Simulation summary

We ran r2SCAN+rVV10 with HSE06 band edges on the cubic Al (100)/monoclinic Y2Si2O7 (110) interface (remark: this method failed a lab check: a barrier's change between two metals on one substrate) and found that its ΦBn is 1.62 eV and its ΦBp is 4.99 eV.

When Fm-3m Rb2Se(111) on Pbca HfO2(011) is calculated with r2SCAN+rVV10, the interface separation energy is 1.13 J m⁻², the shortest film–substrate distance is 2.57 Å and the interfacial dipole energy is -2.17 eV.

We ran r2SCAN on Sc3MgIn2 (C2/m) (remark: the crystal is unstable) and found that its energy liberated by reaction with solid Al is 0.68 eV per Al atom.

When rhombohedral Cr2O3 (01-12) with a cubic Ta (110) overlayer is calculated with r2SCAN+rVV10 (remark: this method failed a lab check: work of separation), the interface separation energy is 2.82 J m⁻².

We ran r2SCAN+rVV10 on a bilayer with PtTe2 on top of W0.5Mo0.5Te2 and found that its interlayer adhesion energy is 15.7 meV/Å², its van der Waals gap is 3.82 Å and its interface dipole potential step is 0.104 eV.

We ran r2SCAN+rVV10 on a bilayer with BiOCl on top of WSTe (remark: unreliable, as it has next to no gap) and found that its interlayer adhesion energy is 14.3 meV/Å², its van der Waals gap is 3.60 Å and its interface dipole potential step is 0.0994 eV.

We ran r2SCAN+rVV10 on RuAl (110)/fluorite-structured BaF2 (111) and found that its interlayer distance at the interface is 1.97 Å.

When tetragonal CuGaSe2 (110) with a cubic Ag (110) overlayer is calculated with r2SCAN+rVV10 (remark: this method failed a lab check: work of separation), the interface separation energy is 0.954 J m⁻².

We ran PBEsol on TaGe2 (P6222) (compare: mixture) and found that its GGA-PBEsol atomic volume is 15.81 Å3/atom and its E_form at the PBEsol level is -0.322 eV/atom. As measured, it has a volume of 15.79 Å³/atom (diffraction).

When rhombohedral Sb2Te3 (0001) with a rhombohedral KErS2 (10-11) overlayer is calculated with r2SCAN+rVV10, the interface separation energy is 0.228 J m⁻², the shortest film–substrate distance is 3.31 Å and the interfacial dipole energy is -0.716 eV.

We ran r2SCAN+rVV10 on tetragonal CuGaSe2 (101) with a rhombohedral KNO3 (11-20) overlayer, lattice match 2 and found that its interface separation energy is 0.253 J m⁻², its shortest film–substrate distance is 2.02 Å and its interfacial dipole energy is -0.903 eV.

We ran r2SCAN+rVV10 with HSE06 band edges on cubic AlAs (110) grown on orthorhombic ZrGeTe4 (010), lattice match 2 and found that its VBO (AlAs − ZrGeTe4) is -0.760 eV and its CBO (AlAs − ZrGeTe4) is 0.582 eV.

When orthorhombic SrCaGe (001) grown on tetragonal SnO2 (100) is calculated with r2SCAN+rVV10 with HSE06 band edges, the VBO (SrCaGe − SnO2) is 3.42 eV and the CBO (SrCaGe − SnO2) is 1.42 eV.

We ran r2SCAN on Rb2Se2O7 (C2/c) and found that its ΔHf is -1.21 eV/atom.

We ran r2SCAN on SrMgAg2 (Pnma) and found that its ΔHf is -0.22 eV/atom.

We ran r2SCAN on Y2CuAl3 (Cm) and found that its shear modulus of elasticity is 57 GPa and its E-modulus is 138 GPa.

We ran r2SCAN+rVV10 on cubic MgS (100) with a hexagonal NbAu2 (11-20) overlayer (remark: this method failed a lab check: work of separation) and found that its interface separation energy is 1.19 J m⁻².

We ran HSE06 + spin-orbit coupling on a GaAs/In0.125Al0.5Ga0.375As0.6875Sb0.3125 heterostructure, strained to GaAs (001) and found that its CBO (In0.125Al0.5Ga0.375As0.6875Sb0.3125 − GaAs) is 0.255 eV, its VBO (GaAs − In0.125Al0.5Ga0.375As0.6875Sb0.3125) is -0.242 eV, its calculated band gap Eg of GaAs is 1.30 eV and its calculated band gap Eg of In0.125Al0.5Ga0.375As0.6875Sb0.3125 is 1.32 eV.

We ran r2SCAN+rVV10 with HSE06 band edges on the cubic Au (111)/orthorhombic SiSe2 (100) interface, lattice match 2 (remark: this method failed a lab check: a barrier's change between two metals on one substrate) and found that its ΦBn is 0.834 eV and its ΦBp is 1.82 eV.

We ran r2SCAN+rVV10 with HSE06 band edges on P63/mmc V2AlC(0001) on P63/mmc MoTe2(0001) (remark: this method failed a lab check: a barrier's change between two metals on one substrate) and found that its ΦBn is 0.398 eV and its ΦBp is 0.811 eV.

We ran r2SCAN on the InSb–a-SiO2 interface (remark: a learned potential made the glass) and found that its effective work function (EWF) is 4.05 eV, its vacuum WF of the gate electrode with the dielectric removed is 3.94 eV and its unrelaxed work of adhesion is 0.191 J m⁻².

When R-3m Sb2Te3(0001) on Pmna PdP2O6(210) is calculated with r2SCAN+rVV10, the interface separation energy is 0.720 J m⁻², the shortest film–substrate distance is 2.66 Å and the interfacial dipole energy is -2.39 eV.

When orthorhombic LaRhO3 (110) with a cubic Na (110) overlayer is calculated with r2SCAN+rVV10 (remark: this method failed a lab check: work of separation), the interface separation energy is 1.88 J m⁻².

We ran r2SCAN+rVV10 with HSE06 band edges on cubic CeO2 (111) grown on hexagonal Sr3GaN3 (0001) and found that its VBO (CeO2 − Sr3GaN3) is -2.17 eV and its CBO (CeO2 − Sr3GaN3) is -0.109 eV.

We ran r2SCAN+rVV10 on tetragonal RbAlF4 (001) with a cubic Ag (111) overlayer and found that its shortest film–substrate distance is 3.45 Å and its interfacial dipole energy is 0.483 eV.

We ran r2SCAN+rVV10 with HSE06 band edges on the monoclinic MoO2 (10-1)/orthorhombic BaSiN2 (010) interface (remark: this method failed a lab check: a barrier's change between two metals on one substrate) and found that its ΦBn is 3.72 eV and its ΦBp is 0.420 eV.

We ran r2SCAN+rVV10 on cubic BN (110) with a tetragonal Cu2CdGeTe4 (110) overlayer and found that its interface separation energy is 0.411 J m⁻², its shortest film–substrate distance is 2.11 Å and its interfacial dipole energy is -0.0901 eV.

We ran HSE06 + spin-orbit coupling on a Ga0.125In0.875As/In0.5Al0.5As0.5Sb0.5 heterostructure, strained to In0.625Al0.375As (001) and found that its CBO (In0.5Al0.5As0.5Sb0.5 − Ga0.125In0.875As) is 0.922 eV, its VBO (Ga0.125In0.875As − In0.5Al0.5As0.5Sb0.5) is -0.214 eV, its calculated band gap Eg of Ga0.125In0.875As is 0.362 eV and its calculated band gap Eg of In0.5Al0.5As0.5Sb0.5 is 1.07 eV.

We ran r2SCAN with HSE06 band edges on a K contact to Si (110) and found that its ΦBn is 0.689 eV and its ΦBp is 0.430 eV. Experiment gives K on Si a Schottky barrier for electrons of 0.73 eV ((111) face, 80 K, n-type Si, polycrystalline metal, UHV cleaved, C-V).

When cubic Ba2MgWO6 (100) with a tetragonal Cu2HgGeS4 (001) overlayer is calculated with r2SCAN+rVV10, the interface separation energy is 1.00 J m⁻², the shortest film–substrate distance is 1.90 Å and the interfacial dipole energy is 2.10 eV.

We ran r2SCAN+rVV10 on tetragonal TlAlF4 (001) with a trigonal ZrTe2 (0001) overlayer (remark: this method failed a lab check: work of separation) and found that its interface separation energy is 0.197 J m⁻².

When a SrGe0.75Ti0.25O3/KTaO3 heterostructure, strained to AgNbO3 (001) is calculated with a dielectric-dependent hybrid + spin-orbit coupling (remark: this method failed a lab check: barrier for electrons), the CBO (KTaO3 − SrGe0.75Ti0.25O3) is -0.598 eV.